DFT results

GGA-PBEsol predicts that ScInGa2O6 [Cm] (+3% biaxial strain in the (001) plane) has an energy relative to the unstrained cell of 15.82 meV/atom and a mean in-plane stress, positive in tension of 7.345 GPa.
GGA-PBEsol gives AlMoN2 [R-3m] a density of states within about 0.2 eV of the Fermi level of 0.286 states/eV per atom and a mean Fermi velocity of 6.195 10⁵ m/s.
Experimentally, unstrained LaNiSi (I41md) has a = 4.178, c = 14.066 Å (powder XRD). LDA predicts that LaNiSi [I41md] (-3% (001) biaxial strain) has a lattice constant a of 3.990 Å, a lattice constant c of 14.08 Å, a density of 6.689 g/cm³, a mean distance to the nearest neighbour of 2.560 Å, a shortest distance from Ni to its first shell of neighbours of 2.314 Å and a longest distance from Ni to its first shell of neighbours of 2.348 Å.
GGA-PBE gives TiCo6Pb3Si3 [P3m1] (on the lattice of TiCo6Ge3Si3) a mean distance to the nearest neighbour of 2.349 Å and a mean distance from the Pb site to its first shell of neighbours of 2.498 Å.
GGA-PBEsol gives YGaAlN3 [P3m1] (remark: doubtful: the cell is unstable against strain in DFT) an elastic constant C11 of 234.0 GPa, an elastic constant C12 of 105.8 GPa, an elastic constant C13 of 83.84 GPa, an elastic constant C33 of 338.8 GPa and an elastic constant C44 of -50.12 GPa.
GGA-PBE gives Mg5Se2Te3 [C2/m] (+2.25% shear strain between [100] and [010]) an energy relative to the unstrained cell of 1.268 meV/atom and a shear stress of 0.741 GPa.
As measured, HgMn (Pm-3m) has a formation enthalpy of -1 kcal/mol. GGA-PBEsol predicts that CsCl-type HgMn [Pm-3m] has an energy of formation of 0.27 eV per atom.
TPSS gives a sheet of BiGaS3 an electron affinity of 4.17 eV.